Simulation summary

[r2SCAN+SOC] C40 HfSn2, +1.2% isotropic strain within the (0001) plane: cell volume per atom = 22.7 Å³ per atom
[r2SCAN] PbSrNb2O6 (No. 123), +2.4% isotropic strain within the (001) plane: computed energy band gap = 0.00 eV
[PBE] NiAs-type CrSb (No. 194): computed energy band gap = 0.00 eV [measured: band gap = 0 eV (a metal, no gap)]
[GW (G0W0 from PBE)] antifluorite Li2S: computed direct band gap = 6.204 eV
[PET-MAD-S 1.6 (machine-learned potential)] ordered Lu2In2Al0.5Ga0.5N5 (No. 6): incompressibility = 195 GPa
[GFN1-xTB (tight binding)] PbC11 (No. 187): density of states within about 0.4 eV of the Fermi energy = 0.100 states/eV per atom
[r2SCAN] TaTiRu3Co3 (No. 99), -2% isotropic strain within the (001) plane: out-of-plane strain ε⊥ for the (001) orientation = 2.460 %
[PBEsol] IrCo7Si4 (No. 25): density of states within about 0.4 eV of the Fermi energy = 0.976 states/eV per atom, electron spin polarization in an energy window around EF = -4.65 %, largest atomic spin magnetic moment = 0.223 Bohr magnetons